Simulation summary

PBE0@PBE run on rhombohedral Rb2SBr3I3 in R3m, #160, shear strain of +4.5% between the [0001] and [1-100] directions finished: calculated bandgap energy = 2.13 eV
r2SCAN run on ZrW3Si8 in Cm finished: calculated bandgap energy = 0.00 eV
PBEsol run on tetragonal AlNbRu6 in P4/mmm, #123, biaxially strained by +2.4% in the (001) plane finished: calculated bandgap energy = 0.00 eV
GW (G0W0 from PBE) run on trigonal WMoSSe3 in P3m1, #156, biaxially strained by -2.25% in the (0001) plane finished: calculated bandgap energy = 1.20 eV
PBE run on rhombohedral LaPb2TaO6 in R-3, #148, shear strain of +2.4% between the [11-20] and [0001] directions finished: calculated bandgap energy = 2.77 eV
PBEsol run on hexagonal MoPt in P-6m2, #187, biaxially strained by -3% in the (0001) plane finished: calculated bandgap energy = 0.00 eV
vdW-DF run on monoclinic NbWN2Cl2 in Cm, #8 finished: calculated bandgap energy = 0.00 eV
LDA run on tetragonal ordered NaCl0.5Br0.5 in P4/mmm, #123 finished: calculated bandgap energy = 2.95 eV
LDA run on triclinic SnGeS3Se in P1, #1, +3% (001) biaxial strain, out-of-plane dimension fixed finished: calculated bandgap energy = 1.71 eV
PBE0@PBE run on rhombohedral rubidium hexafluoroantimonate in R-3, #148, biaxially strained by -2.4% in the (10-10) plane finished: calculated bandgap energy = 8.31 eV
HSE06@PBE run on SnSSe, free-standing 2D crystal, +1.5% in-plane uniaxial strain perpendicular to the shortest lattice vector finished: calculated bandgap energy = 1.58 eV
rev-vdW-DF2 run on trigonal Ge2As2Te5 in P-3m1, #164 (remark: doubtful: the k-points may have missed a band edge, or a crossing of bands) finished: calculated bandgap energy = 0.32 eV
WC+SOC run on tetragonal platinum monosulfide finished: calculated bandgap energy = 0.44 eV; vs measured: optical gap 0.8 eV (298 K)
PBE run on trigonal Sn7Si5 in P3m1, #156, at a pressure of 1.5 GPa finished: calculated bandgap energy = 0.00 eV
HSE06@PBE run on monoclinic Ba2TeO5 in C2/c, #15 finished: calculated bandgap energy = 4.14 eV
WC run on tetragonal ordered PdSi0.25Ge0.75 in I4mm, #107, -0.8% [100] uniaxial strain finished: calculated bandgap energy = 0.00 eV
PBE run on cadmium chromium sulfide thiospinel finished: calculated bandgap energy = 0.51 eV; vs measured: optical gap 1.57 eV (optical absorption edge at room temperature)
LDA run on trigonal ordered Sc0.5Al0.5N in P3m1, #156, at a pressure of 6 GPa finished: calculated bandgap energy = 3.14 eV
HSE06 run on tetragonal Sn2CO2 in I-4m2, #119, at a pressure of 3 GPa finished: calculated bandgap energy = 1.49 eV
PBEsol run on rhombohedral Cu3AsSe3S in R3m, #160 finished: calculated bandgap energy = 0.00 eV
r2SCAN+rVV10 run on ZrHf2Nb2N5 in R3m finished: calculated bandgap energy = 0.00 eV
r2SCAN run on orthorhombic ordered Ge0.5Si0.5O2 in Cmmm, #65, biaxially strained by +1.6% in the (001) plane finished: calculated bandgap energy = 3.66 eV
HSE06@PBE run on SnO2 in Pccn finished: calculated bandgap energy = 2.23 eV; vs measured: SnO2 (rutile, P42/mnm): band gap 3.7 eV (0 K)
HSE06@PBE run on alpha-hexacelsian (barium aluminosilicate) finished: calculated bandgap energy = 6.76 eV
PBE run on tetragonal AgAu2N in P4/mmm, #123, +1% (001) biaxial strain, out-of-plane dimension fixed finished: calculated bandgap energy = 0.00 eV
WC run on Mn4Se3Te, sheet, +0.75% uniaxial strain along a shortest lattice vector finished: calculated bandgap energy = 0.00 eV
GW (G0W0 from PBE) run on monoclinic KLiH2O2 in C2, #5 finished: calculated bandgap energy = 5.70 eV
HSE06@PBE run on trigonal PbSb4Te7 in P-3m1, #164 (remark: doubtful: the step to a band edge, which was taken from another method's bands, may not hold here) finished: calculated bandgap energy = 0.16 eV
PBE+D3(BJ) run on tetragonal silver(I) selenide in I4/mmm, #139 finished: calculated bandgap energy = 0.00 eV; vs measured: Ag2Se (P212121): band gap 0.08 eV (293 K)
vdW-DF2 run on trigonal Ba2SrTi3O9 in P-3m1, #164 finished: calculated bandgap energy = 1.74 eV
PBE run on orthorhombic GaInPSb in Pmm2, #25, biaxially strained by +2% in the (001) plane finished: calculated bandgap energy = 0.00 eV
optB88-vdW run on monoclinic manganese phosphorus trisulfide in C2/m, #12 finished: calculated bandgap energy = 1.02 eV; vs measured: band gap 3.0 eV (monoclinic)